Task: estimate the r2SCAN+U result for orthorhombic CsFeO₂ [Ima2, No. 46].
Answer: maximum magnetic moment on an individual atom 3.67 μ_B, magnetic polarization J 0.00 T and E(lowest non-FM order) − E(FM) -348 meV per magnetic atom
Measurements on CsFeO2 (Pbca) find an ordered moment of 3.9 μB (for Fe, neutron powder diffraction).

Q: What does r²SCAN give for inverse Heusler Fe₂CoGe?
A: The volume is 11.5 Å3/atom.

Q: What does r2SCAN+rVV10 give for monoclinic Zn₂Al₂PN₅ [Cc, No. 9]?
A: The calculated bandgap is 3.41 eV.

Q: What does r2SCAN+U give for tetragonal GeMoO₄ [I4₁md, No. 109]?
A: The formation energy per atom is -1.95 eV atom⁻¹.

Q: What does r²SCAN give for orthorhombic SrAgAl [Pnma, No. 62]?
A: The total magnetic moment per atom is 0.00 μB/atom.

Task: estimate the r2SCANh result for triclinic LaCoO₃ [P1̄, No. 2].
Answer: magnetic polarization J 0.41 T and E(lowest non-FM order) − E(FM) 15 meV per magnetic atom
When LaCoO3 (phase not stated) is measured, the saturation moment per atom is 0.14 μB (epitaxial film under tensile strain).

Task: estimate the r2SCAN+Gutzwiller result for cubic Co₂TiIn [Fm3̄m, No. 225].
Answer: Gutzwiller mass enhancement m*/m 1.23 and single-axis root-mean-square local moment of the most magnetic atom in the Gutzwiller approximation 1.45 μ_B

Q: What does r²SCAN give for tetragonal V₂Ni [P4/nmm, No. 129]?
A: The density is 7.26 g/cm³, the cohesion energy is 4.79 eV atom⁻¹ and the density of states at the Fermi level is 1.015 per eV per atom.

Q: What does r²SCAN give for trigonal Ni₂CuC₂ [P3̄m1, No. 164]?
A: The formation energy per atom is 0.02 eV atom⁻¹.

Q: What does r²SCAN give for monoclinic Ag₂HfIrO₅ [P2₁/c, No. 14] (remark: the magnetic order is undecided)?
A: The maximum magnetic moment on an individual atom is 0.61 μ_B, the magnetic polarization J is 0.19 T, the abs((N_↑ − N_↓)/(N_↑ + N_↓)) at EF is 51 % and the E(lowest non-FM order) − E(FM) is 2 meV per magnetic atom.

Task: estimate the r²SCAN result for triclinic Rb₄NaGeO₃(NH)(NH₂) [P1̄, No. 2].
Answer: volume 17.3 Å3/atom

Task: estimate the r²SCAN result for monoclinic Pd₄SnH₂ [C2, No. 5].
Answer: total magnetic moment per atom 0.00 μB/atom

Q: What does r2SCAN+U give for cubic Ba₈Mn₃Os₄WO₂₄ [Pm3̄m, No. 221]?
A: The shear modulus G is 76 GPa and the Young's modulus of elasticity is 193 GPa.

Task: estimate the r²SCAN result for ZnHf2O5 [P63/mmc].
Answer: calculated smallest direct band-gap energy Eg,dir 2.10 eV

Q: What does PBEsol give for Zr2VAl3 [P63/mmc]?
A: The incompressibility is 121 GPa.

Q: What does r2SCAN+rVV10 give for WOI2 [P-1]?
A: The total magnetic moment per atom is 0.00 μB/atom.

Q: What does r²SCAN give for cubic Zr [Fm3̄m, No. 225]?
A: The volume is 23.3 Å3/atom.
In the lab, Zr (Im-3m) shows a volume of 23.72 Å³/atom (diffraction).

Task: estimate the r2SCAN+rVV10 result for monoclinic CuRu₂OI₆ [Pc, No. 7].
Answer: density 6.00 g/cm³, signed distance to the hull of all other phases (positive above) 62 meV per atom, cohesion energy 3.17 eV atom⁻¹ and density of states at the Fermi level 0.44 per eV per atom

Q: What does r²SCAN give for the (31̄2̄1) rhombohedral Fe₆TeO₁₂ surface [R3̄, No. 148] (remark: perhaps lowered by a distortion)?
A: The surface energy is 1.02 J/m2.

Task: estimate the r²SCAN result for tetragonal YMnFeB₂ [I4̄m2, No. 119].
Answer: volume 12.3 Å3/atom

Task: estimate the r²SCAN result for the (001) monoclinic LiAl(SeO₄)₂ surface [C2/m, No. 12] (remark: may be polar).
Answer: surface energy 0.98 J/m2

Q: What does r²SCAN give for tetragonal Ta₂TcC₂ [P4/nmm, No. 129]?
A: The shear modulus G is 192.6 GPa and the Young's modulus of elasticity is 482 GPa.

Task: estimate the r2SCAN+rVV10 result for hexagonal YZr₂Te₃ [P6̄m2, No. 187] (remark: the magnetic order is undecided).
Answer: total magnetic moment per atom 0.14 μB/atom

Task: estimate the r2SCAN+DMFT at 600 K with a fixed double counting, paramagnetic result for rhombohedral Fe₇CoRh₆ [R3̄, No. 148] (double counting: fixed, bands: r2scan, kelvin: 600).
Answer: DMFT gap in the paramagnetic phase 0.0 eV, DMFT long-time local moment along one axis in the paramagnetic state, maximum over sites 2.74 μ_B and largest single-axis instantaneous local moment from dynamical mean-field theory 2.92 μ_B